- hexagonal GeV5 (P-62m): MACE-MPA-0 (machine-learned potential) atomic volume 14 Å3/atom
- orthorhombic InScZr4 (Cmmm): HSE06 atomic volume 23 Å3/atom
- orthorhombic Bi2O2S (Pnnm): PET-OMat-S (machine-learned potential) atomic volume 18 Å3/atom
- Ta4Co (Ibam): MACE-MPA-0 (machine-learned potential) atomic volume 17 Å3/atom
- Cd3HgSe4 (Pm-3m): r2SCAN atomic volume 23 Å3/atom
- trigonal LaO3Ti (P3m1): PBEsol atomic volume 13 Å3/atom [experiment: LaO3Ti (Pm-3m): volume = 12.05 Å³/atom (diffraction)]
- Cu3Se2 (R32): PBEsol atomic volume 16 Å3/atom [experiment: Cu3Se2 (P-421m): volume = 17.56 Å³/atom (diffraction)]
- rhombohedral Cu7S5SeTe (R3m), pressurized to 6 GPa: PET-MAD-S 1.6 (machine-learned potential) atomic volume 17 Å3/atom
- Eu2CN2Cl2 (C2/m): MACE-MPA-0 (machine-learned potential) atomic volume 21 Å3/atom [experiment: volume = 20.79 Å³/atom (diffraction)]
- orthorhombic Al6Co2CuRh2Ru (Pmm2): HSE06 atomic volume 12 Å3/atom
- tetragonal Ag2AlAu (P4/mmm): MACE-MPA-0 (machine-learned potential) atomic volume 17 Å3/atom
- monoclinic Mo2V7 (C2/m), pressurized to 2 GPa: PET-OMat-S (machine-learned potential) atomic volume 14 Å3/atom
- rhombohedral In3Te4 (R-3m): HSE06+D3(BJ) atomic volume 29 Å3/atom
- Ag5Ni4 (I4/mmm): EAM (force field) atomic volume 15 Å3/atom
- tetragonal GeLi2RaSe4 (I-42m): HSE06 atomic volume 27 Å3/atom
- SrNiO3 (P63mc), -0.75% biaxial strain in the (11-20) plane: r2SCAN atomic volume 12 Å3/atom
- monoclinic Ni2Pd (C2/m): PET-OMat-S (machine-learned potential) atomic volume 12 Å3/atom
- tetragonal Co3Fe2IrTi6 (I4mm), -3% equibiaxial strain in (110): MACE-MPA-0 (machine-learned potential) atomic volume 13 Å3/atom
- TaNb2SiC4 (P3m1), P3m1 order with 20% unlike pairs: r2SCAN atomic volume 13 Å3/atom
- trigonal Bi2CN2O2 (P-3m1), +1.2% equibiaxial strain in (10-10): HSE06 atomic volume 16 Å3/atom
- tetragonal CaCu6Ga2 (P4/mmm): HSE06 atomic volume 16 Å3/atom
- tetragonal AgHgRbSe2 (I-4m2): r2SCAN atomic volume 28 Å3/atom
- tetragonal ClLaO4Sb2 (P4/mmm): WC atomic volume 16 Å3/atom
- monoclinic SSeW (Cm): rev-vdW-DF2 atomic volume 19 Å3/atom